First-principles data

## wurtzite ZnO (P63mc), +1% biaxial strain in the (0001) plane
PET-MAD-S 1.6 (machine-learned potential) results
V/N: 11.9 Å3/atom
measured: unstrained ZnO (P63mc): volume 11.80 Å³/atom (diffraction)

## BaAgAs (#194)
optB88-vdW results
V/N: 28.8 Å3/atom
measured: volume 27.32 Å³/atom (diffraction)

## GaAlSb2 (#115)
rSCAN results
V/N: 29.2 Å3/atom

## B2 ScCu
DFT-r2SCAN results
V/N: 16.9 Å3/atom
measured: volume 17.26 Å³/atom (diffraction)